Within WC, Ca3Cu2Zn2P4 (space group P-3m1) is found to have a lowest zone-centre optic mode frequency (negative when imaginary) of 74.05 1/cm.
KTaO3 (space group Cmmm) was studied in r²SCAN, where its average volume per atom equals 13.4 Å^3/atom. Measurements on KTaO3 (Pm-3m) find a volume of 12.69 Å³/atom (298 K, diffraction).